HfC (No. 225) (on the lattice of TaC) was studied in GGA-PBE, where its ν_VRH equals 0.235, its polycrystalline P-wave velocity equals 6.952 km/s, its transverse acoustic velocity vT in polycrystalline form equals 4.092 km/s and its elastic Debye temperature θD equals 602.9 K. Measurements on unstrained HfC (NaCl type, Fm-3m) find a Debye temperature of 461 K (298 K, diffraction, X-ray Debye-Waller factors). Measurements on unstrained HfC (cubic, Fm-3m) find a Poisson's ratio of 0.18.
Within GGA-PBEsol, SiAl (No. 65) is found to have a density of 2.971 g/cm^3, a mean NN distance of 2.693 Å, a length of lattice vector a of 2.693 Å, a cell parameter along the b axis of 4.845 Å, a cell parameter along the c axis of 4.718 Å and a mean distance between the silicon site and the 10 closest atoms of 2.733 Å.
Within GGA-PBE, GeSi3 (P-4m2) (-1.5% biaxial strain in the (100) plane) (remark: without LO-TO splitting) is found to have a highest Γ-point phonon frequency of 495 cm-1. Experiment gives Si0.75Ge0.25 (diamond-type random alloy, Fd-3m) a highest zone-centre phonon of 502 cm⁻¹ (film, 300 K, Raman scattering).
Within GLLB-SC, ordered Cd0.5Hg0.5S (No. 8) is found to have an effective mass of electrons of 0.10 m_0.
GaAlNAs (No. 25) was studied in GGA-PBE, where its density equals 4.648 g/cm^3, its mean NN distance equals 2.116 Å, its length of lattice vector a equals 3.531 Å, its cell parameter along the b axis equals 3.676 Å, its cell parameter along the c axis equals 5.108 Å and its mean distance between the arsenic site and the 4 closest atoms equals 2.400 Å.
Within optB88-vdW, Zr2Ta3N5 (No. 166) (remark: doubtful: it includes the strain energy of another functional's geometry) is found to have a ΔHf of -1.54 eV atom⁻¹.
A freestanding sheet of CaH2O2 (-3% biaxial strain in its plane) was studied in r²SCAN (remark: without LO-TO splitting), where its highest Γ-point phonon frequency equals 3897 cm-1.
ordered TiS0.75Se1.25 (No. 156) was studied in GGA-PBE, where its electronic density of states near the Fermi level (within about 0.4 eV) equals 0.294 states/eV per atom.
Within GGA-PBE, rock-salt BaSe (+0.8% biaxial strain in the (001) plane) is found to have a strain energy Es of 1.028 meV/atom and an average in-plane stress (σxx + σyy)/2 (tensile > 0) of 0.682 GPa.
Within GGA-PBE, RuNiGe4 (No. 166) is found to have a cell volume per atom of 16.9 A^3/atom.
ordered InSb0.25P0.75 (No. 215) was studied in GGA-PBEsol (remark: without LO-TO splitting), where its highest Γ-point phonon frequency equals 297 cm-1.
Within r²SCAN, Ga2AlAs3 (No. 44) (-0.75% biaxial strain in the (001) plane) is found to have a length of lattice vector a of 3.984 Å, a cell parameter along the b axis of 11.94 Å, a cell parameter along the c axis of 5.703 Å, a density of 4.788 g/cm^3, a mean NN distance of 2.447 Å and a minimum first-shell distance around Al of 2.447 Å.